Crystal  Space group  Case  measured  Functional  Remark  Result
Hf2Zr2GeO10  R-3m, rhombohedral  -  -  DFT-PBEsol  -  electron effective mass 2.55 m_e
LiZnPO4  I-4, tetragonal  -2% uniaxial strain along [001]  unstrained LiZnPO4 (Cc): volume = 12.02 Å³/atom (diffraction)  DFT-PBEsol  -  volume 12 Å³/atom
WReO6  -  two-dimensional structure  -  DFT-PBE  doubtful  density of states within about 0.2 eV of the Fermi level 0.239 states/eV per atom
Ni3NF12  Im-3m, cubic  -  -  PBE+U  -  volume 14 Å³/atom